Calculated properties

| compound | space group | case | method | remark | result | measured |
|---|---|---|---|---|---|---|
| SrPtAs | P-6m2 | (11-20) surface, 4.3 Å thin film | HSE06 | - | calculated bandgap 0.00 eV | bulk SrPtAs (P63/mmc): band gap 0 eV (a metal, no gap) |
| ZrNb2Al | P4/mmm | neutral Zr vacancy, 32-atom cell | r²SCAN+SOC | - | near-Fermi-level density of states (DOS, window half-width ≈ 0.4 eV) 0.909 states/eV per atom | - |
| Rb₂NiAs₂ | Cmcm | - | HSE06 | - | calculated E_g^dir 1.572 eV | - |
| Ba₂AgO₆I | R-3 | iodine-site bromine, 1/4 substitution | DSH | doubtful | calculated maximum gap around the Fermi energy 2.598 eV | - |
| NbWS₂Se₂ | P3m1 | - | LDA | - | near-Fermi-level density of states (DOS, window half-width ≈ 0.4 eV) 0.381 states/eV per atom | - |
| Cr₃Fe | R-3m | - | MACE-MPA-0 (machine-learned potential) | without LO-TO splitting | highest phonon wavenumber at q = 0 (without LO–TO splitting) 287 cm^-1 | - |
| Ba₃ZnN₂O | P4/mmm | (110) surface, 14.4 Å thin film | HSE06 | - | ⟨d_NN⟩ 2.265 Å; z_max − z_min of the slab's atomic positions 11.65 Å; min. internuclear distance 1.827 Å | - |
| Zr6CN2 | P-31m | - | LDA | - | calculated bandgap 0.00 eV | - |
| Sc₄AgZn₂In | R-3m | zinc-site mercury, 1/8 substitution | r²SCAN | - | cell parameter a 4.843 Å; c-axis length 23.72 Å; ⟨d_NN⟩ (dopant site, 14-fold coordination) 3.199 Å; relative variation of the volume per atom 0.871 % | - |
| ordered Hg₀.₂Zn₀.₈S₀.₆Se₀.₄ | Imm2 | (100) surface, 5.9 Å thin film | PET-MAD-S 1.6+D3(BJ) (machine-learned potential) | - | surface energy σ 0.61 J/m² | - |
| ordered Cs₀.₅K₀.₅O₄Br₀.₅Cl₀.₅ | R3m | - | WC | doubtful: it includes the strain energy of another functional's geometry | formation enthalpy -0.51 eV per atom | - |
| quaternary Heusler CrFeCoGe | F-43m | - | GGA-PBEsol | - | calculated bandgap 0.00 eV | - |
| ordered Cd₀.₂₅Hg₀.₂₅Zn₀.₅Se | Pm | - | PET-MAD-S 1.6 (machine-learned potential) | - | formation enthalpy -0.68 eV per atom | - |
| CaCu8As4 | I4/m | (101) surface, 7.1 Å film | GGA-PBEsol | - | work function 4.65 eV | - |
| β-NiAl | - | aluminum-site iridium, 1/16 substitution | LDA | - | near-Fermi-level density of states (DOS, window half-width ≈ 0.4 eV) 0.437 states/eV per atom | - |
| ordered LiBa₀.₅Ca₀.₅Bi | C2/m | - | HSE06 | - | shear modulus (VRH average) 25.63 GPa; VRH-averaged elastic modulus E 60.72 GPa; Poisson's ratio (Voigt–Reuss–Hill average) 0.184; polycrystalline longitudinal elastic wave velocity v_l 3.394 km s⁻¹; transverse elastic wave velocity in the polycrystal 2.111 km s⁻¹; Θ_D (elastic) 224.7 K | - |
| Ba₂AuO₂Cl | R-3m | neutral missing gold atom, 42-atom supercell | LDA | doubtful: the moment doesn't fit the electron count, so bands are partly filled on this k-mesh | M_tot per cell 0.855 μ_B; largest on-site spin moment 0.043 μ_B | - |
| Pd₅AgSn₃ | P6₃/mcm | - | HSE12s | - | calculated bandgap 0.00 eV | - |
| ordered La₃SnTe₁.₅S₀.₅ | P-1 | lanthanum-site hafnium (next to 2 S, 1 Sn and 3 Te), 1/18 substitution | BEEF-vdW | - | near-Fermi-level density of states (DOS, window half-width ≈ 0.4 eV) 0.519 states/eV per atom | - |
| Ca3Pd2 | P4/mbm | - | GGA-PBEsol | - | near-Fermi-level density of states (DOS, window half-width ≈ 0.4 eV) 0.449 states/eV per atom | - |
| Hf₃Mn₂Fe | P4/mmm | (110) surface, 8.8 Å thin film | GGA-PBEsol | - | magnetic moment per atom 0.57 μB/atom | - |
| ordered Cs₀.₅Rb₁.₅Li₂SiO₄ | P1 | - | r²SCAN | - | formation enthalpy -2.43 eV per atom | - |
| C40 TaGe₂ | - | (0001) surface, 11.2 Å thin film | SevenNet-0 (machine-learned potential) | - | surface energy σ 1.11 J/m² | - |
| NbPt₈ | I4/mmm | (001) surface, 5.9 Å thin film | HSE06 | - | calculated bandgap 0.00 eV | - |
| pyrite-type PdN₂ | Pa-3 | palladium-site cadmium, with 6.25% cadmium | r²SCAN | - | cell parameter a 5.046 Å; ⟨d_NN⟩ (dopant site, 6-fold coordination) 2.315 Å | - |
| RbFeO6I | P312 | (11-20) surface, 10.1 Å film | vdW-DF-cx | doubtful: it includes the strain energy of another functional's geometry | surface energy σ 0.91 J/m² | - |
| Ti3Cu2AgS8 | R-3m | - | PET-MAD-S 1.6 (machine-learned potential) | - | cell volume per atom 18.3 Å³ per atom | - |
| Mo8Co5Ir3 | Fmm2 | - | r²SCAN | - | cell volume per atom 13.5 Å³ per atom | - |
| WVS₂Se₂ | P3m1 | - | PBEsol+DMFT | - | highest long-lived on-site d-electron moment in the paramagnetic (PM) phase 0.533 μ_B; maximum equal-time d-shell moment 1.843 μ_B | - |
| La₃Rh₂AgIn₃ | P-62m | - | r²SCAN+rVV10 | - | calculated bandgap 0.00 eV | - |
| In4P3Sb | Pmm2 | Pb substituting for In (next to 2 P and 2 Sb), 1 in 16 | GGA-PBEsol | - | calculated highest occupied to lowest unoccupied eigenvalue gap 0.000 eV | - |
| K₂CdSnS₄ | I-42m | (001) surface, 13.4 Å thin film | HSE06 | - | surface energy σ 0.75 J/m² | - |